Calculated properties

BaTa4S6 in P4/mmm
functional: PBEsol
volume: 19.2 Å³ per atom

C22H15I2O6P in P1
functional: rVV10
volume: 11.9 Å³ per atom

MgHg2S3 in Cm, Cm order
functional: HSE06
volume: 24.9 Å³ per atom

tetragonal scheelite LuNbO4, +1.6% isotropic strain within the (001) plane
functional: r2SCAN
volume: 12.2 Å³ per atom

foordite SnNb2O6, -3.6% strain applied along the [100] axis
functional: PBEsol
volume: 12.6 Å³ per atom
measured: unstrained SnNb2O6 (C2/c): volume = 12.87 Å³/atom (diffraction)

Co3Ir3Al5Ge in Cmm2
functional: r2SCAN
volume: 12.5 Å³ per atom

33R-SiC, +1.2% isotropic strain within the (10-10) plane
functional: r2SCAN
volume: 10.5 Å³ per atom
measured: unstrained SiC (P3m1): volume = 10.34 Å³/atom (diffraction)

Na2MgSnS4 in I-42m
functional: HSE06
volume: 21.9 Å³ per atom